- RbNbF3 in Pm-3m, +2.4% uniaxial deformation along [110]: CHGNet 0.3.0 (machine-learned potential) E_strain 1.072 meV per atom, uniaxial normal stress (compression negative) 0.660 GPa
- ZrGeO4 in I-4m2: DFT-LDA electron band mass 0.60 m_e
- Al3SbAs2 in P3m1: GW (G0W0@PBE) theoretical band gap 1.17 eV
- MoCoSi4 in R-3m, at 1.5 GPa: optB88-vdW theoretical band gap 0.00 eV
- LaLuY2O6 in Pm, -2% uniaxial deformation along [010]: r²SCAN (remark: doubtful) harmonic mean of the directional hole effective masses 1.204 m_e
- ZrS2 in P-3m1, (0001) biaxial strain, ε = -1.5%: GW (G0W0@PBEsol) theoretical band gap 1.32 eV [experiment: unstrained ZrS2 (1T, P-3m1): band gap = 1.68 eV]
- TiRuO4 in P21/c, +3.38% shear strain between [001] and [010]: GGA-PBEsol mean nearest-neighbour distance 1.958 angstrom, minimum first-shell coordination distance d_min of Ti 1.952 angstrom, longest Ti bond length in the first coordination shell 2.044 angstrom
- In2S3 in R-3m, +1.5% biaxial strain in the (0001) plane: DFT-LDA lowest q = 0 optical phonon frequency ν_opt (minus sign if imaginary) -95.16 1/cm
- CrTiHfN3 in Imm2, (001) biaxial strain, ε_∥ = +2%, ε_⊥ = 0: BLYP magnetic moment per atom 0.33 Bohr magnetons per atom
- SnSi5Ge6 in Pm, +0.8% uniaxial deformation along [100]: r²SCAN harmonic mean of the directional hole effective masses 0.140 m_e, E_strain 0.614 meV per atom, uniaxial normal stress (compression negative) 1.162 GPa
- RbCdVF6 in Imma: PBE+U magnetic moment per atom 0.00 Bohr magnetons per atom
- InP, -1.5% uniaxial deformation along [110]: DFT-LDA volume 24.5 Å^3/atom [experiment: unstrained InP (F-43m): volume = 25.03 Å³/atom (diffraction)]
- In2SeS, nanosheet: r2SCAN+D3(BJ) E_f -0.66 eV/atom
- AgCuAs2S2 in Pmn21, -0.5% biaxial strain in the (001) plane: PBE+D3(BJ) electronic density of states near the Fermi level (within about 0.4 eV) 0.090 states/eV per atom
- Pd2GeSi in P2_1/m: MACE-MPA-0 (machine-learned potential) (remark: without LO-TO splitting) highest optical phonon frequency at Γ 300 1/cm
- InGa4AlP6 in Cm: PET-OMat-S (machine-learned potential) E_f -0.41 eV/atom
- Hf3Zr3Ti2O16 in C2, (010) biaxial strain, ε = -1%: GGA-PBE theoretical E_g^dir 3.441 eV
- cassiterite (SnO2), (110) biaxial strain, ε = -0.75%: DFT-LDA (remark: without LO-TO splitting) highest optical phonon frequency at Γ 762 1/cm [experiment: unstrained SnO2 (rutile, P42/mnm): highest zone-centre phonon = 776 cm⁻¹ (single crystal, B2g, Raman)]
- CuCo2Ni in Pmm2: PET-OMat-S (machine-learned potential) Voigt–Reuss–Hill shear modulus 75.12 GPa, aggregate Young's modulus Y (VRH) 199.1 GPa, Poisson's ratio (Hill) 0.325, longitudinal acoustic velocity (polycrystalline average) 5.670 km/s, v_t (polycrystal) 2.888 km/s, θ_D^el 432.4 K
- Cs5Mn3O6 in I-42d: PBE+U volume 24.2 Å^3/atom
- BaZnPF in P4/nmm: PET-MAD-S 1.6+D3(BJ) (machine-learned potential) volume 19.9 Å^3/atom [experiment: volume = 20.42 Å³/atom (293 K, diffraction)]
- HfSSe in P3m1, (0001) biaxial strain, ε_∥ = +3%, ε_⊥ = 0: GW (G0W0@LDA) theoretical band gap 1.53 eV
- δ-HfN: DFT-LDA bulk modulus K 310 GPa [experiment: bulk modulus = 260 GPa]
- hexagonal diamond Sn: r²SCAN bulk modulus K 44 GPa [experiment: Sn (I41/amd): bulk modulus = 58.2 GPa (cast)]